Calculated properties

With PBE0@PBE, we obtain for low cristobalite (SiO$_2$) a calculated energy band gap of 8.09 eV. In experiments on SiO2 (amorphous, fused silica), the band gap is 9.0 eV (298 K).

Calculations on a freestanding sheet of β-MgCl$_2$ (1 layer) with PBE+D3 yield a calculated energy band gap of 6.28 eV. In experiments on bulk MgCl2 (R-3m), the band gap is 9.2 eV.

Calculations on the (010) face of orthorhombic NbTiSi$_4$ (space group No. 38) (7.0 Å film) with PBEsol yield a calculated energy band gap of 0.00 eV.

Calculations on orthorhombic AsVO$_4$ (space group No. 63) with LDA+U yield a calculated energy band gap of 1.33 eV.

Calculations on the (101) face of tetragonal Co$_2$YB$_2$ (space group No. 139) (13.3 Å film) with PBE yield a calculated energy band gap of 0.00 eV.

Calculations on monoclinic PdSeS (space group No. 14) with AM05 yield a calculated energy band gap of 0.00 eV. In the lab, PdSeS (alloy, Pbca) shows a band gap of 0.65 eV.

Calculations on a sheet of PbBr2 (space group P63mc) (2 layers) with HSE06@PBE yield a calculated energy band gap of 3.53 eV. Experiment gives bulk PbBr2 (Pnma) an optical gap of 3.93 eV (8 K, two-photon excitation spectroscopy).

With HSE06@PBE, we obtain for a freestanding sheet of monoclinic ordered GaSe$_{0.875}$S$_{0.125}$ (space group No. 8) (2 layers) a calculated energy band gap of 2.24 eV.

Calculations on the (010) surface of TiGeO4 (space group Cmmm) (12.9 Å film) with PBEsol yield a calculated energy band gap of 1.37 eV.

With r²SCAN+rVV10, we obtain for the (010) face of orthorhombic NiPtSi$_2$ (space group No. 26) (11.6 Å film) a calculated energy band gap of 0.00 eV.

Calculations on the (100) surface of B-type Sc2O3 (space group C2/m) (4.3 Å film) with PBEsol yield a calculated energy band gap of 3.65 eV. Experimentally, bulk Sc2O3 (cubic, Ia-3) has a band gap of 6.0 eV.

Calculations on KCaCO3F (space group P-6m2) with r²SCAN yield a calculated energy band gap of 4.97 eV.